{"compound": "CsCeS2", "space_group": "R-3m", "method": "r²SCAN+rVV10", "V/N [A^3/atom]": 32}
{"compound": "ADP (NH6PO4)", "space_group": "I-42d", "method": "r2SCAN", "V/N [A^3/atom]": 9, "expt.": "NH6PO4 (P212121): volume = 8.85 Å³/atom (diffraction)"}
{"compound": "Pt5Al3", "space_group": "Pbam", "method": "r2SCAN", "V/N [A^3/atom]": 15}
{"compound": "YFeSi3", "space_group": "I4mm", "method": "r2SCAN", "V/N [A^3/atom]": 16}
{"compound": "ScNiGa5", "space_group": "P4/mmm", "method": "r2SCAN", "V/N [A^3/atom]": 16}
{"compound": "Gd2Mo2O7", "space_group": "I41/a", "method": "r²SCAN+U", "V/N [A^3/atom]": 13}
{"compound": "Ti5ZnSb2", "space_group": "I4/mcm", "method": "r²SCAN+rVV10", "V/N [A^3/atom]": 17}
{"compound": "Ti4PdCu", "space_group": "P4/mmm", "method": "r2SCAN", "V/N [A^3/atom]": 16}
{"compound": "Ca3Al2P4", "space_group": "C2/c", "method": "r2SCAN", "V/N [A^3/atom]": 22}
{"compound": "La2Os", "space_group": "Pnma", "method": "r2SCAN", "V/N [A^3/atom]": 28}
{"compound": "SrSnS3", "space_group": "Pnma", "method": "HSE06+D3", "V/N [A^3/atom]": 22}
{"compound": "beta-K2SO4-type Cs2SeO4", "method": "r2SCAN", "V/N [A^3/atom]": 22, "expt.": "volume = 21.71 Å³/atom (diffraction)"}
{"compound": "SrAg3F6", "space_group": "Cmmm", "method": "HSE06", "V/N [A^3/atom]": 18}
{"compound": "MgZn2Te3", "space_group": "Cc", "method": "r2SCAN", "V/N [A^3/atom]": 30}
{"compound": "C4H2ON3ClF6", "space_group": "P21/c", "method": "r²SCAN+D4", "V/N [A^3/atom]": 14}
{"compound": "Mg6Ge2Si", "space_group": "Immm", "method": "r2SCAN", "V/N [A^3/atom]": 21}
{"compound": "Y3ScO6", "space_group": "Ia-3", "method": "r2SCAN", "V/N [A^3/atom]": 14}
{"compound": "BaSr2Ti2O7", "space_group": "I4/mmm", "method": "r2SCAN", "V/N [A^3/atom]": 13}
{"compound": "NaMnO4", "space_group": "P21/c", "method": "r²SCAN+rVV10", "V/N [A^3/atom]": 13}
{"compound": "HfVW", "space_group": "Imma", "method": "r2SCAN", "V/N [A^3/atom]": 17}
{"compound": "CuSb2F12", "space_group": "P-1", "method": "r²SCAN+rVV10", "V/N [A^3/atom]": 13}
{"compound": "SrV8O20", "space_group": "P1", "method": "r²SCAN+U", "V/N [A^3/atom]": 14}
{"compound": "ScNiSi3", "space_group": "Cmmm", "method": "r2SCAN", "V/N [A^3/atom]": 15}
{"compound": "Cs3Fe2F9", "space_group": "P63/mmc", "method": "r²SCAN+U", "V/N [A^3/atom]": 18, "expt.": "volume = 18.45 Å³/atom (diffraction)"}
{"compound": "CaBi2O5", "space_group": "Pbca", "method": "r2SCAN", "V/N [A^3/atom]": 15}
{"compound": "LaPd2ZnAl", "space_group": "P4/nmm", "method": "r2SCAN", "V/N [A^3/atom]": 20}
{"compound": "fresnoite-type Cs2V3O8", "method": "r2SCAN", "V/N [A^3/atom]": 19, "expt.": "volume = 18.47 Å³/atom (294 K, diffraction)"}
{"compound": "K2SrF4", "space_group": "Pbam", "method": "r2SCAN", "V/N [A^3/atom]": 19}
{"compound": "Ba3In2WO9", "space_group": "P-3m1", "method": "r²SCAN+rVV10", "V/N [A^3/atom]": 14}
{"compound": "AuInSe2", "space_group": "I-42m", "method": "HSE06", "V/N [A^3/atom]": 30}
{"compound": "Hg3MnS4", "space_group": "R3m", "method": "HSE06", "V/N [A^3/atom]": 25}
{"compound": "HfZr2N4", "space_group": "I-42d", "method": "r2SCAN", "V/N [A^3/atom]": 11}